Simulation summary

monoclinic Ti4PAsBiSb in P2/m, +3% biaxial strain in (001), no Poisson relaxation
functional: HISS+SOC
calculated electronic band gap: 0.0 eV

trigonal AuPt2 in P-3m1, cell parameters taken from IrPt2
functional: hybrid DFT (HSE06)
calculated electronic band gap: 0.0 eV

orthorhombic RuTi3CN in Amm2, cell parameters taken from HfTi3CN
functional: hybrid DFT (HSE06)
calculated electronic band gap: 0.0 eV

FrGaO2 in I-42d, -3.6% biaxial strain in the (001) plane, other dimensions held
functional: HSE12
calculated electronic band gap: 5.5 eV

Ag2Ga2TeSe3 in C2, on the lattice of Ag2Al2TeSe3
functional: HSE12s
calculated electronic band gap: 1.5 eV

rhombohedral LaNi in R-3m
functional: PBEsol+DMFT
calculated electronic band gap: 0.0 eV
experimental value: LaNi (Cmcm): band gap = 0 eV (a metal, no gap)

orthorhombic perovskite YInO3
functional: hybrid DFT (HSE06)
calculated electronic band gap: 4.3 eV
experimental value: YInO3 (P63cm): band gap = 3.8 eV (powder, diffuse reflectance edge)

Ni2Ga2Si in C2/m
functional: DFT (r2SCAN)
calculated electronic band gap: 0.0 eV

cubic ordered Ge0.5Si2.5N4 in F-43m, +1.6% [111] uniaxial strain, lateral dimensions fixed
functional: DFT (PBEsol)
calculated electronic band gap: 3.2 eV

tetragonal Mg2PbSiP4 in I-4, cell parameters taken from Mg2PbSiAs4
functional: DFT (r2SCAN)
calculated electronic band gap: 1.0 eV

monoclinic Ca2CoPt3 in C2/m
functional: hybrid DFT (HSE06)
calculated electronic band gap: 0.0 eV

trigonal BaAg2Te2 in P-3m1
functional: hybrid DFT (HSE06)
calculated electronic band gap: 1.8 eV

TaP in R3m
functional: hybrid DFT (HSE06)
calculated electronic band gap: 0.0 eV
experimental value: TaP (I41md): band gap = 0 eV (metallic, no gap)

Pt3TeSSe4 in P3m1, +2% biaxial strain in the (0001) plane, other dimensions held
functional: DFT (LDA)
calculated electronic band gap: 0.0 eV

monoclinic Mg2CoZn2Ag in C2/m
functional: hybrid DFT (HSE06)
calculated electronic band gap: 0.0 eV

tetragonal V4MoAl in P4/mmm, at 6 GPa
functional: DFT (PBEsol)
calculated electronic band gap: 0.0 eV

monoclinic AgMgInSe3 in Cm
functional: HISS+SOC
calculated electronic band gap: 1.6 eV

rhombohedral Ta2V3Mn in R-3m
functional: LDA (VWN)
calculated electronic band gap: 0.0 eV

trigonal Li2BaCaBi2 in P-3m1
functional: hybrid DFT (HSE06)
calculated electronic band gap: 0.6 eV

trigonal Mg3Sb2, +1.5% [0001] uniaxial strain, lateral dimensions fixed
functional: DFT (PBEsol)
calculated electronic band gap: 0.1 eV
experimental value: unstrained Mg3Sb2 (P-3m1): band gap = 0.82 eV (0 K)

tetragonal Ga2PN in P4/mmm, +2.4% biaxial strain in (001), no Poisson relaxation
functional: DFT (r2SCAN)
calculated electronic band gap: 0.0 eV

trigonal Rb2LiIrBr6 in P-3m1, +2.4% biaxial strain in (11-20), no Poisson relaxation
functional: hybrid DFT (HSE06)
calculated electronic band gap: 3.2 eV

tetragonal ordered In0.5Ga0.5Sb in P4/nmm
functional: HISS
calculated electronic band gap: 0.0 eV
experimental value: In0.5Ga0.5Sb (alloy, F-43m): band gap = 0.34 eV

tetragonal Y2VAsO8 in I-4m2
functional: hybrid DFT (HSE06)
calculated electronic band gap: 5.1 eV

rhombohedral Pb3MgSe4 in R-3m
functional: SOGGA11
remark: doubtful: the gap is so narrow that the bands may be crossed or inverted
calculated electronic band gap: 0.1 eV

monoclinic BeZn5SSe5 in Pm
functional: DD-r2SCANH
calculated electronic band gap: 3.2 eV

monoclinic OsSbS in P2_1/c, cell parameters taken from FeSbS
functional: WC
calculated electronic band gap: 1.4 eV
experimental value: unstrained OsSbS (P21/c): band gap = 1.2 eV (thermal gap, from data above 700 K, resistivity vs temperature)

monoclinic SrCO3 in C2/m, cell parameters taken from BaCO3
functional: DFT (r2SCAN)
calculated electronic band gap: 4.3 eV

orthorhombic Hf2IrSi2 in Immm
functional: hybrid DFT (HSE06)
calculated electronic band gap: 0.0 eV

monoclinic MgGeO3 in P2_1/m
functional: HSE06+D3
calculated electronic band gap: 5.2 eV
experimental value: MgGeO3 (Pbca): optical gap = 5.68 eV (polycrystal, 295 K, diffuse reflectance)

trigonal Al2BP2As in P3m1, -1.5% (10-10) biaxial strain
functional: HSEsol
calculated electronic band gap: 1.5 eV

rhombohedral MgCd3S2Se2 in R3m, at 4.5 GPa
functional: HISS
calculated electronic band gap: 2.3 eV